TPSS run on Bi2Mg2Ca [P-3m1] finished: mean atomic volume = 30.4 Å³ per atom; vs measured: volume 29.76 Å³/atom (diffraction)
DFT (PBEsol) run on CaZrO3 [P4mm] (remark: without LO-TO splitting) finished: ω_max(Γ) = 595 1/cm